Simulation summary

Within GFN1-xTB (tight binding), tetragonal GaAl2P3 (I-4m2) is found to have a Hill-averaged shear modulus GH of 37.66 GPa, a VRH Young's modulus of 95.37 GPa, an elastic modulus C11 of 125.8 GPa, an elastic modulus C12 of 28.12 GPa, an elastic modulus C13 of 50.89 GPa and an elastic modulus C33 of 101.0 GPa.
Within DFT (PBEsol), orthorhombic GeSi2 (Imma) is found to have a Hill-averaged shear modulus GH of 57.97 GPa and a VRH Young's modulus of 141.8 GPa.
orthorhombic Mo2CoNi (Pmmm) was studied in PET-OMat-S (machine-learned potential), where its Hill-averaged shear modulus GH equals 102.6 GPa, its VRH Young's modulus equals 269.2 GPa, its Hill-averaged Poisson ratio equals 0.312, its polycrystalline longitudinal sound velocity equals 6.164 km s⁻¹, its polycrystalline transverse sound velocity equals 3.223 km s⁻¹ and its Debye temperature from elastic constants equals 456.4 K.
Within PET-OMat-S (machine-learned potential), trigonal Hg6S5Te (P3m1) is found to have a Hill-averaged shear modulus GH of 14.84 GPa, a VRH Young's modulus of 40.10 GPa, an elastic modulus C11 of 63.77 GPa, an elastic modulus C12 of 36.14 GPa, an elastic modulus C13 of 31.82 GPa and an elastic modulus C33 of 77.96 GPa.
Within SevenNet-l3i5 (machine-learned potential), MnFe5Co (Cm) is found to have a Hill-averaged shear modulus GH of 58.13 GPa and a VRH Young's modulus of 155.6 GPa.
BaSe (P63/mmc) (at 0.5 GPa, started as P63/mmc) was studied in PET-OMat-S (machine-learned potential), where its Hill-averaged shear modulus GH equals 18.44 GPa, its VRH Young's modulus equals 47.10 GPa and its ΔH relative to the NaCl-type structure equals 63.98 meV atom⁻¹.
rutile-type ZrO2 was studied in RPBE, where its Hill-averaged shear modulus GH equals 90.71 GPa, its VRH Young's modulus equals 233.6 GPa, its elastic modulus C11 equals 227.2 GPa, its elastic modulus C12 equals 151.2 GPa and its elastic modulus C13 equals 128.5 GPa. In the lab, ZrO2 (monoclinic, P21/c) shows a shear modulus of 97 GPa (polycrystal, extrapolated to zero porosity). In the lab, ZrO2 (phase not stated) shows a Young's modulus of 210 GPa (ceramic).
Within PBE+D3, NaLaS2 (R-3m) (at 4.5 GPa) is found to have a Hill-averaged shear modulus GH of 32.48 GPa, a VRH Young's modulus of 82.85 GPa, an elastic modulus C11 of 120.0 GPa, an elastic modulus C12 of 41.80 GPa and an elastic modulus C13 of 43.56 GPa.
Within DFT-LDA, GeS2 (P42/nmc) is found to have a Hill-averaged shear modulus GH of 21.31 GPa and a VRH Young's modulus of 54.54 GPa. In experiments on GeS2 (amorphous), the shear modulus is 8.9 GPa and the Young's modulus is 20 GPa.
Ba2AlTaO6 (Fm-3m) (started as C2/m) was studied in RPBE, where its Hill-averaged shear modulus GH equals 93.50 GPa, its VRH Young's modulus equals 231.9 GPa, its elastic modulus C11 equals 228.1 GPa, its elastic modulus C12 equals 108.8 GPa and its elastic modulus C44 equals 126.4 GPa.
rhombohedral Ga5AlN6 (R3) was studied in PET-OMat-S (machine-learned potential), where its Hill-averaged shear modulus GH equals 115.0 GPa, its VRH Young's modulus equals 282.0 GPa, its elastic modulus C11 equals 337.8 GPa, its elastic modulus C12 equals 104.4 GPa, its elastic modulus C13 equals 74.09 GPa and its elastic modulus C33 equals 365.7 GPa.
Within DFT (PBE), tetragonal Ga3AlP4 (P-4m2) (at the lattice parameters of Ga3AlAs4) is found to have a Hill-averaged shear modulus GH of 42.83 GPa, a VRH Young's modulus of 95.57 GPa, an elastic modulus C11 of 103.5 GPa, an elastic modulus C12 of 2.30 GPa and an elastic modulus C13 of 19.04 GPa.
Within SevenNet-0 (machine-learned potential), trigonal Au5AgSn6 (P-3m1) is found to have a Hill-averaged shear modulus GH of 7.08 GPa, a VRH Young's modulus of 20.52 GPa, an elastic modulus C11 of 71.36 GPa, an elastic modulus C12 of 65.19 GPa, an elastic modulus C13 of 60.76 GPa and an elastic modulus C33 of 91.15 GPa.
trigonal MoRu2Ir2Al4 (P3m1) was studied in PET-OMat-S (machine-learned potential), where its Hill-averaged shear modulus GH equals 28.11 GPa, its VRH Young's modulus equals 79.62 GPa, its elastic modulus C11 equals 200.3 GPa, its elastic modulus C12 equals 147.1 GPa, its elastic modulus C13 equals 131.3 GPa and its elastic modulus C33 equals 204.9 GPa.
rhombohedral Al4PAs3 (R3m) was studied in PET-MAD-S 1.6 (machine-learned potential), where its Hill-averaged shear modulus GH equals 41.22 GPa, its VRH Young's modulus equals 103.5 GPa, its elastic modulus C11 equals 133.8 GPa, its elastic modulus C12 equals 43.19 GPa, its elastic modulus C13 equals 34.35 GPa and its elastic modulus C33 equals 143.1 GPa.
fcc Cu was studied in CHGNet 0.3.0 (machine-learned potential), where its Hill-averaged shear modulus GH equals 31.10 GPa, its VRH Young's modulus equals 87.97 GPa, its elastic modulus C11 equals 188.8 GPa, its elastic modulus C12 equals 161.9 GPa, its elastic modulus C44 equals 53.94 GPa and its Hill-averaged Poisson ratio equals 0.414. Measurements on it find a shear modulus of 48.3 GPa (fcc), a Young's modulus of 130 GPa (fcc, 298 K), a C11 of 168.4 GPa (single crystal, 300 K, adiabatic), a C12 of 121 GPa (fcc, single crystal), a C44 of 75.3 GPa (cubic, single crystal, 298 K, adiabatic) and a Poisson's ratio of 0.35 (annealed).
cubic AuInCr4Te8 (F-43m) was studied in MACE-MPA-0 (machine-learned potential), where its Hill-averaged shear modulus GH equals 18.55 GPa, its VRH Young's modulus equals 49.86 GPa, its elastic modulus C11 equals 71.54 GPa, its elastic modulus C12 equals 44.07 GPa and its elastic modulus C44 equals 22.69 GPa.
Within RPBE, tetragonal Cd2SSe (P-4m2) is found to have a Hill-averaged shear modulus GH of 16.23 GPa, a VRH Young's modulus of 43.88 GPa, an elastic modulus C11 of 78.13 GPa, an elastic modulus C12 of 28.54 GPa and an elastic modulus C13 of 43.06 GPa.
Ga4PAs2Sb (P3m1) was studied in PET-MAD-S 1.6 (machine-learned potential), where its Hill-averaged shear modulus GH equals 39.52 GPa, its VRH Young's modulus equals 97.97 GPa, its elastic modulus C11 equals 117.5 GPa, its elastic modulus C12 equals 40.76 GPa, its elastic modulus C13 equals 25.68 GPa and its elastic modulus C33 equals 145.2 GPa.
orthorhombic NbTi3O8 (Pmm2) was studied in MACE-MPA-0 (machine-learned potential), where its Hill-averaged shear modulus GH equals 25.36 GPa, its VRH Young's modulus equals 70.04 GPa, its Hill-averaged Poisson ratio equals 0.381, its polycrystalline longitudinal sound velocity equals 6.883 km s⁻¹, its polycrystalline transverse sound velocity equals 3.015 km s⁻¹ and its Debye temperature from elastic constants equals 386.2 K.
CdHgZnTe3 (P3m1) was studied in DFT (r2SCAN), where its Hill-averaged shear modulus GH equals 16.57 GPa, its VRH Young's modulus equals 44.01 GPa, its elastic modulus C11 equals 66.86 GPa, its elastic modulus C12 equals 30.13 GPa and its elastic modulus C13 equals 27.84 GPa.
tetragonal WAs (I41md) was studied in MACE-MPA-0 (machine-learned potential), where its Hill-averaged shear modulus GH equals 85.75 GPa, its VRH Young's modulus equals 225.9 GPa, its elastic modulus C11 equals 350.4 GPa, its elastic modulus C12 equals 229.7 GPa, its elastic modulus C13 equals 135.2 GPa and its elastic modulus C33 equals 238.2 GPa.
gamma-GeTe was studied in DFT-LDA, where its Hill-averaged shear modulus GH equals 45.55 GPa, its VRH Young's modulus equals 103.3 GPa and its Hill-averaged Poisson ratio equals 0.134. Experimentally, GeTe (R3m) has a shear modulus of 20 GPa (resonant ultrasound spectroscopy at room temperature), a Young's modulus of 50.9 GPa (resonant ultrasound spectroscopy at room temperature) and a Poisson's ratio of 0.27 (resonant ultrasound spectroscopy at room temperature).
hexagonal KLiS (P63/mmc) was studied in DFT (PBE), where its Hill-averaged shear modulus GH equals 19.58 GPa, its VRH Young's modulus equals 47.34 GPa, its elastic modulus C11 equals 63.62 GPa, its elastic modulus C12 equals 16.78 GPa and its elastic modulus C13 equals 12.94 GPa.